Compound	Symmetry	System	Functional	Remark	Result	lab value
Ag₂O₃(1 1 0) slab	Fdd2, orthorhombic	8.1 Å slab	PET-MAD-S 1.6 (machine-learned potential)	-	surface energy 0.8 J/m2	-
AgHg₂InS₄(0 1 0) slab	Cm, monoclinic	6.2 Å slab	HSE06	-	electron affinity 3.8 eV	-
C₅Ti₃VW	R3m, rhombohedral	substitutional B impurity at the C site (site 4 of 5), 1 out of 20	r2SCAN	-	density of states within about 0.4 eV of the Fermi level 0.329 states/eV per atom	-
La3CoGa3Sn2	P-62m	-	r2SCAN	-	density of states within about 0.2 eV of the Fermi level 0.453 states/eV per atom	-
AlN₂Ti	I4̄2d, tetragonal	-	HSE06	-	density of states within about 0.4 eV of the Fermi level 0.381 states/eV per atom	-
Ga3Al3N5P	Cm	neutral Al-on-Ga antisite (site 1 of 3), 36-atom cell, from the pure elements	r²SCAN+SOC	doubtful: it includes the strain energy of another functional's geometry	defect formation energy -1.5 eV	-
Gd₂Ge₂O₇	P1, triclinic	neutral Gd vacancy (site 1 of 4), 44-atom simulation cell, with respect to the elemental phases	PBEsol	-	defect formation energy 13.7 eV	-
Ag₃PS₄	Pmn2₁, orthorhombic	substitutional Rh impurity at the P site, 1 out of 4	DSH	-	computed widest gap near the Fermi level 1.697 eV; computed gap between filled and empty levels 1.697 eV	undoped Ag3PS4 (Pmn21): optical gap = 2.43 eV (at room temperature, by diffuse reflectance)
HgLi₂SnTe₄	I4̄2m, tetragonal	substitutional Sb impurity at the Sn site, 1 out of 4	r2SCAN	-	lattice constant a 6.433 Å; lattice constant c 12.84 Å; mean distance from the doped site to its 4 nearest neighbours 2.859 Å; change in volume per atom 0.742 %	-
AgNiZn₄	-	(100) surface slab, thickness ≈ 13 Å, indexed as {001} in the underlying tetragonal cell	r²SCAN-L	-	work function 3.8 eV	-
AsBiSr₃(1 0 0) slab	Pmmn, orthorhombic	4.8 Å slab	PBEsol	-	surface energy 0.6 J/m2	-
Al₃N₂Y₉	P3̄m1, trigonal	neutral Al-on-Y antisite (13-fold site), 28 atoms per supercell	PBEsol	-	density of states within about 0.4 eV of the Fermi level 0.636 states/eV per atom	-
CuIn	I4/m, tetragonal	neutral interstitial He, 24 atoms per supercell	r²SCAN-L	-	density of states within about 0.4 eV of the Fermi level 0.347 states/eV per atom	-
CuMnTi₄	P4/mmm, tetragonal	neutral Ti vacancy (13-fold site), 24 atoms per supercell	r2SCAN	-	density of states within about 0.4 eV of the Fermi level 0.954 states/eV per atom; spin polarisation near the Fermi level -18.56 %; net spin moment of the cell 13.12 μB; largest spin moment on one atom 3.125 μB	-
AgCuTi₂Zr₂	Pm, monoclinic	-	PET-OMat-S (machine-learned potential)	-	volume 18 Å³/atom	-
In₃Ir(0 1 0) slab	Cmcm, orthorhombic	9.6 Å slab	HSE06	-	density of states within about 0.2 eV of the Fermi level 0.380 states/eV per atom	-
RbSTl(112̄0) slab	P3m1, trigonal	8.6 Å slab	HSE06	-	surface energy 0.2 J/m2	-
InN₃ScY	P2/m, monoclinic	neutral Y vacancy, 24-atom simulation cell, with respect to the elemental phases	SevenNet-0 (machine-learned potential)	-	defect formation energy 6.8 eV	-
AgAsPbS₃(0 0 1) slab	P2₁/c, monoclinic	7.3 Å slab	PBEsol	-	surface energy 0.3 J/m2	-
AsFO	Cc, monoclinic	substitutional Ge impurity at the As site, 1 out of 12	optB86b-vdW	doubtful: differences from other cells or methods may come from unequal k-meshes, smearings or other settings	largest spin moment on one atom 0.366 μB	-
delafossite AgAlO₂	R3̄m, rhombohedral	substitutional Cr impurity at the Ag site, 25% Cr-doped	DD-r²SCANH	-	computed widest gap near the Fermi level 1.105 eV; computed gap between filled and empty levels 1.105 eV; net spin moment of the cell 5 μB; largest spin moment on one atom 3.542 μB	undoped AgAlO2 (R-3m): optical gap = 3.6 eV (powder, diffuse reflectance)
CaZnAsCl	R-3m	sheet, 1 layer	LDA	-	hole mass (harmonic mean over directions) 0.217 m_e	-
MnPt4Co3Ni	Imm2	-	r2SCAN	-	energy of formation -0.2 eV/atom	-
Mn5Si3-type Si₃Y₅	-	substitutional Ti impurity at the Si site, 1 out of 12	HSE06	-	density of states within about 0.4 eV of the Fermi level 0.442 states/eV per atom; spin polarisation near the Fermi level -7.08 %; net spin moment of the cell 5.865 μB; largest spin moment on one atom 2.147 μB	-
rocksalt PoSr	-	-	PBEsol	-	bulk modulus 32 GPa	-
NbRh₂Zn	I4/mmm, tetragonal	-	r²SCAN+D3(BJ)-ATM	-	volume 14 Å³/atom	-
MnNiSTe	R3m, rhombohedral	isolated sheet, thickness of 2 layers	rVV10	doubtful	work function 4.9 eV	-
Y2TiIrSi2	P-4m2	-	PBEsol	-	net moment 0.1 μB/atom	-
Mg₃Pd₂Pt(1 1 0) slab	P4/mmm, tetragonal	12.7 Å slab	r2SCAN	-	surface energy 1.4 J/m2	-
Al₃Hf₃Pd₂Rh(101̄0) slab	P6̄2m, hexagonal	18.6 Å slab	HSE06	-	work function 3.9 eV	-
Y2AgSe	Cmcm	(001) surface, 6.2 Å film	HISS	-	density of states within about 0.2 eV of the Fermi level 0.610 states/eV per atom	-
Al₂Ga₂InP₅(0 1 0) slab	Cm, monoclinic	7.8 Å slab	r2SCAN	-	surface energy 0.9 J/m2	-